With GGA-PBE, we obtain for rock-salt NbC in Fm-3m a DOS within ~0.2 eV of EF of 0.372 states/eV per atom and an avg. Fermi velocity vF of 8.018 10⁵ m/s.

Calculations on an orthorhombic Cs2LiVS4(100) slab in Fddd, No. 70 (7.3 Å film) with HSEsol yield an E_vac − E_CBM of 3.64 eV.

Calculations on trigonal YAgSe2 in P3m1, No. 156 with PET-OMAD-S+D3(BJ) (machine-learned potential) yield a polycrystalline shear modulus in the Voigt-Reuss-Hill approximation of 14.83 GPa, a VRH-averaged elastic modulus E of 41.37 GPa, a C11 of 96.40 GPa, a C12 of 49.65 GPa, a C13 of 52.69 GPa and a C33 of 87.60 GPa.

As measured, AlN (wurtzite, P63mc) has an electron affinity of 1.9 eV (298 K). Calculations on a w-AlN(11-20) slab (6.3 Å film) with r²SCAN yield an E_vac − E_CBM of 2.79 eV.

Calculations on tetragonal Ca3Zn3B2N6 in I4mm, No. 107 with GGA-PBE yield a D_calc of 3.837 g cm⁻³, a mean nearest-neighbor separation of 1.784 Å, an a-axis lattice constant of 4.842 Å, a unit cell dimension c of 15.58 Å, a mean nearest-neighbour distance of Ca of 2.369 Å and a mean nearest-neighbour distance of Zn of 1.952 Å.

Calculations on the (010) surface of Ni3P2Cl2 in C2/m (4.7 Å film) with GGA-PBE yield a mean nearest-neighbor separation of 2.213 Å, a separation of the film's two opposite outermost atomic planes of 3.978 Å and a shortest interatomic distance of 2.145 Å.

Calculations on Va_Se⁰ (site 2 of 2) in trigonal ordered MoSSe0.5Te0.5 in P3m1, No. 156 (36-atom cell, from the pure elements) with r2SCAN+rVV10 yield a defect formation enthalpy ΔHf of 3.13 eV.

Calculations on tetragonal Cs2SnCl2I4 in I4/mmm, No. 139 with r²SCAN yield a highest zone-center phonon frequency of the computed cell of 272.5 cm-1.

With GGA-PBE, we obtain for CsKBa4As2Br4 in Imm2 a volume per atom of 40.8 Å³ per atom.

Calculations on the (100) surface of AgCuAs2S2 in Pmn21 (3.9 Å film) with GGA-PBE yield a surface energy σ of 0.25 J m-2.

With SevenNet-0 (machine-learned potential), we obtain for a trigonal ordered Mg0.5Zn0.5S0.5Se0.5(11-20) slab in P3m1, No. 156 (6.0 Å film) a surface energy σ of 0.45 J m-2.

With rVV10, we obtain for an ultrathin sheet of rhombohedral WTe2 in R3m, No. 160 (4 layers) (remark: doubtful) an E_vac − E_CBM of 4.01 eV.

With PBE+D3, we obtain for triclinic ordered Al0.25In0.5Ga0.25P0.75As0.25 in P1, No. 1 (remark: doubtful: it includes the strain energy of another functional's geometry) an E_f of -0.35 eV atom⁻¹.

When Na3Sb (hexagonal, P63/mmc) is measured, the band gap is 1.1 eV (n-type photocathode). Calculations on the (0001) surface of hexagonal Na3Sb in P63/mmc (4.7 Å film) with r²SCAN yield a computed band gap of 0.99 eV.

With DFT-LDA, we obtain for an ultrathin sheet of ordered Hf0.5Ti0.5Te1.5Se0.5 a workfunction of 5.13 eV.

With GGA-PBEsol, we obtain for rhombohedral Ag3NbTe3S in R3m, No. 160 a mean electronic dielectric constant ε∞ of 7.554 and an orientationally averaged refractive index in the long-wavelength limit of 2.748.

With PBE+D3, we obtain for an ultrathin sheet of ordered Sb2Te2.5Se0.5 (remark: doubtful) an IP of 5.00 eV.

Calculations on monoclinic LuFeGaO4 in Cm, No. 8 with AM05 yield a highest spin magnetic moment among all atomic sites of 3.273 μB.

With r²SCAN, we obtain for Fe_Ir in A15 V3Ir in Pm-3n, No. 223 (1 in 8) a DOS within ~0.4 eV of EF of 0.661 states/eV per atom.

With DFT-LDA, we obtain for a cubic FeGa(110) slab in Pm-3m, No. 221 (10.2 Å film) (remark: doubtful) a DOS within ~0.2 eV of EF of 1.139 states/eV per atom, a near-EF spin polarization of -44.31 % and a highest spin magnetic moment among all atomic sites of 1.988 μB.

With r2SCAN+rVV10, we obtain for a tetragonal BaFe2As2(100) slab (5.9 Å film) (remark: doubtful) a surface energy σ of 1.62 J m-2.

Calculations on a neutral Li interstitial in pyrochlore La2Ti2O7 in Fd-3m (44-atom cell, from the pure elements) with r²SCAN yield a defect formation enthalpy ΔHf of 0.28 eV.

In experiments on bulk FeAs2 (marcasite, Pnnm), the band gap is 0.2 eV (single crystal, electrical resistivity). With WC, we obtain for the (010) face of löllingite (FeAs2) (9.0 Å film) (remark: doubtful) a computed band gap of 0.00 eV.

With PBE+D3(BJ), we obtain for an ultrathin sheet of monoclinic Mg3CuCl8 in P2/m, No. 10 (1 layer) a DOS within ~0.2 eV of EF of 0.398 states/eV per atom, a near-EF spin polarization of -99.04 % and a highest spin magnetic moment among all atomic sites of 0.527 μB.